Q: What does DFT-LDA give for VGe2Sb (R3m) (+3.6% biaxial strain in the (0001) plane, other dimensions held)?
A: The density of states within about 0.2 eV of the Fermi energy is 0.824 states/eV per atom, the avg. Fermi velocity vF is 2.404 10⁵ m/s, the strain energy is 22.42 meV atom⁻¹ and the mean in-plane normal stress in the tension-positive convention is 4.593 GPa.

Task: estimate the DFT (PBEsol) result for a sheet of As2SeTe2 (on the lattice of Sb2SeTe2).
Answer: lowest optical phonon frequency at Γ (imaginary shown as negative) 21.61 cm^-1

Q: What does DFT (PBE) give for Mg2Cd3Hg3Se8 (P222)?
A: The computed electronic band gap is 0.36 eV.

Task: estimate the PBE+D3(BJ) result for t-selenium (+1.6% biaxial strain in the (0001) plane).
Answer: lowest optical phonon frequency at Γ (imaginary shown as negative) 121.9 cm^-1

Task: estimate the PW91 result for Cr2PBi (P-6m2).
Answer: total magnetic moment per atom 1.48 μB/atom

Q: What does WC give for NaLiNb2O6 (R3) (-2.4% uniaxial strain along [0001], other dimensions held)?
A: The computed minimum direct band gap is 3.299 eV.

Q: What does DFT-LDA give for MgZnSeTe (Pmm2)?
A: The E_form is -0.69 eV per atom.

Q: What does DFT (PBEsol) give for Ga3AlN3P (Cm) (-1% uniaxial strain along [001])?
A: The atomic volume is 13.1 Å³ per atom.

Q: What does r2SCAN+D3(BJ) give for zirconium trisulfide (P21/m) (-2% biaxial strain in the (001) plane)?
A: The unit cell dimension a is 5.034 Å, the b lattice parameter is 3.561 Å, the c lattice constant is 9.094 Å, the crystallographic density Dx is 3.848 g/cc, the average nearest-neighbour interatomic distance is 2.332 Å and the d_min(S–first shell) is 2.067 Å.
In experiments on ZrS3 (P21/m), a = 5.111, b = 3.618, c = 8.973 Å (powder XRD at room temperature, on the paper's own axes). In experiments on unstrained ZrS3 (P21/m), the density is 3.82 g/cm³.

Task: estimate the GFN1-xTB (tight binding) result for boron nitride (P-6m2) (+1.5% shear strain between [1-100] and [0001]).
Answer: strain energy 0.000 meV atom⁻¹ and stress in shear 0.005 GPa

Task: estimate the DFT (PBE) result for HgZnSTe (Pmm2) (+0.8% biaxial strain in the (001) plane).
Answer: unit cell dimension a 4.264 Å, b lattice parameter 4.367 Å, c lattice constant 6.047 Å, crystallographic density Dx 6.277 g/cc, average nearest-neighbour interatomic distance 2.546 Å and d_min(Te–first shell) 2.658 Å

Q: What does DFT (PBE) give for Cr4MnBi2 (I4/mcm)?
A: The E_form is 0.47 eV per atom.

Q: What does PET-OMat-S (machine-learned potential) give for In3GaTe2Se2 (F222) (at 3 GPa)?
A: The atomic volume is 27.2 Å³ per atom.

Task: estimate the r2SCAN+rVV10 result for PtReSe4 (P3m1) (at 4.5 GPa).
Answer: density of states within about 0.2 eV of the Fermi energy 0.532 states/eV per atom, near-EF spin polarization 60.68 % and largest on-site spin moment 1.022 μB

Q: What does PET-OMAD-S (machine-learned potential) give for AuCuSn2 (P-3m1)?
A: The C44 is 36.16 GPa.

Task: estimate the rigid-ion Morse (force field) result for SnSiO4 (P-6m2).
Answer: atomic volume 22.5 Å³ per atom